Simulation summary

* CuPSe [Cc]: r2SCAN mean atomic volume 19 Å3/atom
* hexagonal RbNa₂Bi [P6₃/mmc]: r2SCAN+rVV10 mean atomic volume 38 Å3/atom
* B2TeO6 [P21/c]: r2SCAN mean atomic volume 11 Å3/atom
* monoclinic LiZn₂InO₄ [Pc]: r2SCAN mean atomic volume 12 Å3/atom
* Cu3VO4 [I-42m]: r2SCAN+rVV10 mean atomic volume 11 Å3/atom
* rhombohedral thallium thiocyanate [R3m]: r2SCAN mean atomic volume 28 Å3/atom
* orthorhombic YbCoC₂ [Amm2]: r2SCAN mean atomic volume 12 Å3/atom
* hexagonal YPt₂Pb [P6₃/mmc]: r2SCAN mean atomic volume 21 Å3/atom
* tetragonal Li₂RhH₂ [I4/mmm]: r2SCAN mean atomic volume 9 Å3/atom
* orthorhombic Ca₂Cu [Pnma]: r2SCAN+rVV10 mean atomic volume 30 Å3/atom
* tetragonal LaRu₂Ga₂C [P4/mmm]: r2SCAN mean atomic volume 16 Å3/atom
* KBaI3 [Pnma]: r2SCAN+rVV10 mean atomic volume 44 Å3/atom
* tetragonal Sr₃Hg₂ [P4/mbm]: r2SCAN mean atomic volume 36 Å3/atom
* monoclinic TlSn₂SbS₄ [Cm]: r2SCAN mean atomic volume 27 Å3/atom
* hexagonal LiSc₃Al₃Ge₂ [P-62m]: PBEsol mean atomic volume 17 Å3/atom
* orthorhombic K₄HfWP₄ [I222]: r2SCAN+rVV10 mean atomic volume 29 Å3/atom
* α-cadmium uranate: r2SCAN+D4 mean atomic volume 12 Å3/atom [observed: CdUO4 (Cmmm): volume 14.09 Å³/atom (diffraction)]
* trigonal ZnHf(BO₃)₂ [P312], no spin: r2SCAN+rVV10 mean atomic volume 10 Å3/atom
* tetragonal copper thiophosphate [I-42m]: r2SCAN mean atomic volume 17 Å3/atom [observed: Cu3PS4 (Pmn21): volume 17.52 Å³/atom (diffraction)]
* NbVO5 [Cmcm]: r2SCAN mean atomic volume 17 Å3/atom
* rhombohedral AlCrO₃ [R-3]: r2SCAN+rVV10 mean atomic volume 9 Å3/atom
* monoclinic HgPtSeS [P2₁]: r2SCAN+rVV10 mean atomic volume 22 Å3/atom
* ZrIn3 [I4/mmm]: r2SCAN mean atomic volume 22 Å3/atom
* monoclinic silver(II) oxide [P2/m]: r2SCAN mean atomic volume 14 Å3/atom [observed: AgO (C2/c): volume 13.33 Å³/atom (diffraction)]
* monoclinic Ba₂HgZnS₄ [P2₁]: r2SCAN mean atomic volume 26 Å3/atom
* Gd2SnSe2I4 [P-3m1]: r2SCAN+rVV10 mean atomic volume 37 Å3/atom
* Na2TlTaSe4 [I-42m]: r2SCAN+rVV10 mean atomic volume 27 Å3/atom
* H2B2P2O7 [C2/c]: r2SCAN mean atomic volume 11 Å3/atom
* tetragonal Rb₂KZn₂F₇ [I4/mmm]: r2SCAN+rVV10 mean atomic volume 15 Å3/atom
* Zr2Al4C5 [R-3m]: r2SCAN mean atomic volume 12 Å3/atom [observed: Zr2Al4C5 (R3m): volume 11.86 Å³/atom (diffraction)]
* tetragonal ordered HgI₀.₅Cl₀.₅ [I4mm]: r2SCAN+D4 mean atomic volume 32 Å3/atom
* cubic Ru₃AlC [Pm-3m]: r2SCAN mean atomic volume 13 Å3/atom